{"formula": "3R-CaSi2", "sg": "R-3m", "case": "+1.2% uniaxial strain along [11-20]", "xc": "PBE", "density of states within about 0.2 eV of the Fermi level [states/eV per atom]": 0.233, "mean Fermi velocity [10⁵ m/s]": 4.073, "Drude plasma energy (mean over directions) [eV]": 2.422, "resistivity times mean free path, ρλ (mean over directions) [10⁻¹⁶ Ω m²]": 40.53}
{"formula": "A15 Ti3Hg", "sg": "Pm-3n", "xc": "r²SCAN", "density of states within about 0.2 eV of the Fermi level [states/eV per atom]": 0.747}
{"formula": "D022 VAl3", "sg": "I4/mmm", "case": "+1% biaxial strain in the (001) plane", "xc": "r²SCAN", "remark": "doubtful", "density of states within about 0.2 eV of the Fermi level [states/eV per atom]": 0.162}
{"formula": "NbCo2Al", "sg": "P4/mmm, no. 123", "case": "with the lattice vectors of NbRu2Al", "observed": "unstrained NbCo2Al (Fm-3m): ordered moment 0.67 μB (for Co)", "xc": "SCAN", "density of states within about 0.2 eV of the Fermi level [states/eV per atom]": 0.458, "mean Fermi velocity [10⁵ m/s]": 3.631, "spin polarisation near the Fermi level [%]": 41.85, "largest spin moment on one atom [μB]": 1.385}
{"formula": "AgSb", "sg": "P3m1, no. 156", "xc": "PBE", "remark": "doubtful", "density of states within about 0.2 eV of the Fermi level [states/eV per atom]": 0.414, "mean Fermi velocity [10⁵ m/s]": 8.800}
{"formula": "NaBi", "sg": "P4/mmm", "xc": "PBEsol", "remark": "doubtful: the k-mesh, or the interpolation on it, may be too coarse", "density of states within about 0.2 eV of the Fermi level [states/eV per atom]": 0.386}
{"formula": "LaIrSi3", "sg": "I4mm, no. 107", "xc": "PBEsol", "density of states within about 0.2 eV of the Fermi level [states/eV per atom]": 0.324, "Drude plasma energy (mean over directions) [eV]": 3.947, "Drude plasma energy (in the basal plane) [eV]": 3.988, "Drude plasma energy (along c) [eV]": 3.861, "resistivity times mean free path, ρλ (mean over directions) [10⁻¹⁶ Ω m²]": 18.91, "resistivity times mean free path, ρλ (in the basal plane) [10⁻¹⁶ Ω m²]": 18.90}
{"formula": "CuAl", "sg": "Pmmn, no. 59", "case": "with the lattice vectors of AgAl", "xc": "PBE", "density of states within about 0.2 eV of the Fermi level [states/eV per atom]": 0.355, "mean Fermi velocity [10⁵ m/s]": 8.021}
{"formula": "PdF3", "sg": "R-3c, no. 167", "xc": "PBEsol", "density of states within about 0.2 eV of the Fermi level [states/eV per atom]": 0.701}
{"formula": "CrB-type NbB", "xc": "RPBE", "density of states within about 0.2 eV of the Fermi level [states/eV per atom]": 0.245, "mean Fermi velocity [10⁵ m/s]": 5.757}
{"formula": "NiAs-type VP", "sg": "P63/mmc, no. 194", "xc": "PBE", "density of states within about 0.2 eV of the Fermi level [states/eV per atom]": 0.651}
{"formula": "L12 ScAl3", "sg": "Pm-3m", "observed": "shear modulus 68 GPa (L1_2, 298 K), Young's modulus 166 GPa (L1_2, 298 K)", "xc": "PBEsol", "density of states within about 0.2 eV of the Fermi level [states/eV per atom]": 0.316, "shear modulus (Hill average) [GPa]": 73.42, "Young's modulus (Hill average) [GPa]": 173.9, "elastic constant C11 [GPa]": 185.2, "elastic constant C12 [GPa]": 45.15, "elastic constant C44 [GPa]": 75.76}